First-principles data

Compound, Symmetry, Case, Method, Remark, Result, experiment
GaP, R3̄m, +3.6% biaxial strain in the (0001) plane, DFT (PBEsol), -, out-of-plane strain normal to (0001) -1.050 %, -
CuFe, P6̄m2, -1% biaxial strain in the (10-10) plane, DFT (PBE), -, density of states N(E) averaged over approximately EF ± 0.2 eV 0.764 states/eV per atom; average Fermi velocity 3.790 10⁵ m/s; spin polarization around the Fermi energy -44.62 %; largest atomic spin magnetic moment 2.441 μ_B; ΔE vs. the undeformed cell 1.031 meV/atom; average of the two in-plane principal stresses (tension taken as positive) -1.443 GPa, "unstrained Fe0.5Cu0.5 (alloy, Fm-3m): ordered moment 2.35 μB (for Fe, low-temperature saturation magnetization)"
ordered CdSe₀.₅S₀.₂₅Te₀.₂₅, Pmm2, +3% uniaxial strain along [100], HSE06@PBE, -, computed min. direct gap 1.214 eV, -
Cd2SSe, P3m1, "+2.25% biaxial strain in the (0001) plane, other dimensions held", SevenNet-l3i5 (machine-learned potential), -, ΔE vs. the undeformed cell 9.458 meV/atom; average of the two in-plane principal stresses (tension taken as positive) 2.292 GPa, -
ordered Ba₀.₅Sr₀.₅HfO₃, P4/mmm, +0.8% biaxial strain in the (110) plane, PET-OMAD-S (machine-learned potential), -, ΔE vs. the undeformed cell 1.778 meV/atom; average of the two in-plane principal stresses (tension taken as positive) 2.506 GPa, -
ordered W₀.₇₅Mo₀.₂₅S₂, Pmm2, "+1.6% biaxial strain in the (010) plane, other dimensions held", GFN1-xTB (tight binding), -, orientationally averaged effective hole mass (harmonic average) 0.824 m0; ΔE vs. the undeformed cell 6.122 meV/atom; average of the two in-plane principal stresses (tension taken as positive) 3.468 GPa, -
SI2, P42/mnm, on the lattice of SeI2, DFT-LDA, -, second-order elastic constant C13 1.26 GPa; second-order elastic constant C33 51.82 GPa; second-order elastic constant C44 0.64 GPa; ν (Hill average) 0.290, -
ordered Hf₀.₂₅Zr₀.₂₅Ti₀.₅O₂, Cmm2, -0.5% uniaxial strain along [100], DFT (PBEsol), -, orientationally averaged effective hole mass (harmonic average) 2.376 m0; ΔE vs. the undeformed cell 0.364 meV/atom; applied uniaxial stress (σ > 0 for tension) -1.964 GPa, -
ZnB4Sn, Pmmm, at 16 GPa, DFT (PBEsol), -, longest Sn–neighbour distance in the first coordination sphere 2.523 Å; volumetric change -9.020 %, -
ordered Ge₀.₅Si₀.₅C, P3m1, +3.6% biaxial strain in the (11-20) plane, DFT-LDA, without LO-TO splitting, maximum zone-center phonon frequency (no LO-TO splitting) 731 cm^-1, -
ordered Sc₀.₅In₀.₅N, Pna2₁, -, PET-OMAD-S (machine-learned potential), -, compression modulus 137 GPa, -
ordered Ge₀.₅Si₀.₅O₂, Pc, "+3% biaxial strain in the (001) plane, other dimensions held", DFT-LDA, doubtful, orientationally averaged effective hole mass (harmonic average) 3.617 m0, -
V₆Fe₁₆Si₇, Fm3̄m, -, DFT (PBE), -, largest atomic spin magnetic moment 1.390 μ_B, -
BaCoSO, Cmcm, -2% biaxial strain in the (100) plane, WC, -, computed E_gap 0.0 eV, "unstrained BaCoSO (Cmcm): band gap 1.3 eV (single crystal, 295 K, optical conductivity from reflectance)"
ordered GaP₀.₂As₀.₈, I4̄m2, -, GFN1-xTB (tight binding), without LO-TO splitting, maximum zone-center phonon frequency (no LO-TO splitting) 313 cm^-1, -
Rh6PtNi, P-6m2, -, DFT (PBEsol), -, magnetization M 0.3 Bohr magnetons per atom, -
ordered SnS₀.₅Se₁.₅, -, sheet, r2SCAN meta-GGA, doubtful, me* 0.34 m0, -
BaPbZr₂O₆, Cm, -, DFT (PBE), -, energy per atom referenced to the Amm2 structure 0.01 meV/atom, -
ZnAu2Sb2, I4/mmm, -, DFT (PBE), -, density of states N(E) averaged over approximately EF ± 0.2 eV 0.511 states/eV per atom, -
TaW₂Mo₂, C2/m, -, DFT (PBEsol), -, density of states N(E) averaged over approximately EF ± 0.2 eV 0.437 states/eV per atom, -
WMo3S8, -, "sheet, +1.5% uniaxial strain along a shortest lattice vector", GFN1-xTB (tight binding), -, me* 0.51 m0, -
wurtzite BP, P63mc, -, BLYP, -, Voigt–Reuss–Hill shear modulus 160.0 GPa; polycrystalline Young's modulus (Hill) 353.1 GPa; second-order elastic constant C11 382.1 GPa; second-order elastic constant C12 45.55 GPa; second-order elastic constant C13 15.03 GPa, "BP (F-43m): shear modulus 136 GPa, Young's modulus 324 GPa"
Al8Se5S3, Cm, -, PBE+D3(BJ), doubtful, me* 0.49 m0, -
ZrO2, P42/nmc, -, DFT (PBE), -, me* 0.82 m0, -
GaTaTe₄, P2/m, -, r²SCAN+D3(BJ), doubtful: it includes the strain energy of another functional's geometry, formation energy -0.2 eV atom⁻¹, -
Si5CGe4, R3m, +2% uniaxial strain along [0001], r2SCAN meta-GGA, -, mean strain normal to the load axis -0.322 %, -
ordered CuIn₀.₅Ga₀.₅O₂, P6̄m2, -0.75% uniaxial strain along [0001], DFT (PBEsol), -, computed min. direct gap 0.771 eV, -
CaLaAlO₄, I4mm, -, DFT (PBE), -, volumetric mass density 5.214 g/cm3; avg. NN distance rNN 2.063 Å; unit-cell edge length a 3.732 Å; c 12.35 Å; mean distance between the aluminum site and the 6 closest atoms 1.935 Å, -
Cs₂PdBr₄, P4/mmm, -, DFT (PBEsol), doubtful, orientationally averaged effective hole mass (harmonic average) 3.233 m0, -
YPaO4, I41/amd, -, DFT-LDA, -, computed E_gap 2.8 eV, -
BN, P6̄m2, -, rev-vdW-DF2, -, cell volume per atom 9 Å³ per atom, BN (F-43m): volume 5.91 Å³/atom (diffraction)
Ga₅InP₄As₂, Cm, -, PET-OMat-S (machine-learned potential), -, min. optical phonon freq. at Γ (imag. as negative) 47.77 cm^-1, -